First-principles data

When Zr2Ni3 (Cmce) is calculated with HSE06, the V/N is 15.1 A^3/atom.
When MgGa2GeN4 (Pmm2) is calculated with r²SCAN, the m_e* is 0.20 m0.
As measured, unstrained Mo2B (I4/mcm) has a volume of 12.15 Å³/atom (diffraction). When tetragonal dimolybdenum boride (I4/mcm) (biaxial ε_∥ = +3%, (100) plane) is calculated with r²SCAN, the V/N is 12.6 A^3/atom.
We ran SevenNet-0 (machine-learned potential) on CuV2Si2 (P4/mbm) and found that its E_f is -0.36 eV atom⁻¹.
We ran r²SCAN on rhombohedral perovskite LaCuO3 (uniaxial strain ∥ [11-20]: -1%) and found that its reflectance R at λ = 589 nm is 44.21 %, its refractive index at a wavelength of 589 nm is 1.208, its imaginary refractive index (589 nm) is 1.946, its refractive index at a wavelength of 193 nm is 1.982 and its imaginary refractive index (193 nm) is 1.059.
When CuAlS2 (chalcopyrite, I-42d) is measured, the bulk modulus is 94 GPa. When CuAlS2 (copper aluminium disulphide) (Pmn21) is calculated with PBEsol, the bulk modulus is 83 GPa.
We ran HSE06 on Be2SnPbSb4 (I-4) (remark: doubtful: it includes the strain energy of another functional's geometry) and found that its E_f is 0.01 eV atom⁻¹.
When NbSeSH (R3m) is calculated with rVV10, the computed direct gap E_g,dir is 1.784 eV.
When Co2In (P63/mmc) is calculated with HSE06 (remark: doubtful: the run may have ended in a false, metastable or unconverged electronic or spin state), the electronic density of states near the Fermi level (within about 0.2 eV) is 0.263 states/eV per atom, the degree of spin polarisation around E_F is -35.85 % and the largest local magnetic moment (spin contribution) is 2.077 μ_B.
We ran PBEsol+D3(BJ) on Al4SnSiSe2 (I-4) (remark: doubtful: it includes the strain energy of another functional's geometry) and found that its E_f is -0.15 eV atom⁻¹.
We ran r²SCAN on InScZnO4 (R3m) (+1% biaxial strain in the (0001) plane) (remark: doubtful) and found that its reciprocal of the direction-averaged inverse hole effective mass is 2.216 m0.
When V3Mn4Ga (R-3m) is calculated with r²SCAN (remark: doubtful), the net magnetization is 0.62 μB/atom.